{"formula": "CsSnCl2Br", "sg": "Cm", "xc": "HSE", "computed band gap [eV]": 2.5, "experimental value": "CsSnCl2Br (alloy, Pm-3m): band gap 2.42 eV (diffuse reflectance)"}
{"formula": "LaSrNS", "sg": "R3m", "xc": "MGGAC", "computed band gap [eV]": 2.2}
{"formula": "Kr", "sg": "P63/mmc", "case": "at a pressure of 2 GPa", "xc": "r²SCAN+D3(BJ)", "computed band gap [eV]": 8.2, "experimental value": "Kr (solid, Fm-3m) at ambient pressure: band gap 11.7 eV"}
{"formula": "HfMoSe2Te2", "sg": "P-3m1", "xc": "rVV10", "computed band gap [eV]": 0.0}
{"formula": "β-TiAl2O5", "case": "+0.75% biaxial strain parallel to (100)", "xc": "GGA-PBEsol", "computed band gap [eV]": 3.1}
{"formula": "cesium lithium antimonide CsLi2Sb", "sg": "Pmmn", "xc": "r²SCAN", "computed band gap [eV]": 1.2}
{"formula": "ordered MgS0.6Se0.4", "sg": "Cm", "case": "under biaxial strain of +2.4% in the (001) plane, other dimensions fixed", "xc": "GGA-PBEsol", "computed band gap [eV]": 2.6}
{"formula": "HfLi2RbCsSe4", "sg": "P2", "xc": "vdW-DF2", "computed band gap [eV]": 2.5}
{"formula": "cobalt bismuth oxide CoBi2O6", "sg": "P-31m", "case": "under uniaxial strain of +2.4% in the [0001] direction", "xc": "r²SCAN", "computed band gap [eV]": 0.0}
{"formula": "BaSrScNbO6", "sg": "Cm", "case": "-0.5% biaxial strain in the (001) plane", "xc": "HSE", "computed band gap [eV]": 4.4}
{"formula": "beryllium cadmium zinc sulfide Be3Cd2Zn2S7", "sg": "R3m", "xc": "r²SCAN", "computed band gap [eV]": 2.3}
{"formula": "SrClI", "sg": "P4/nmm", "case": "using the SrBrI cell parameters", "xc": "HSE", "computed band gap [eV]": 4.7}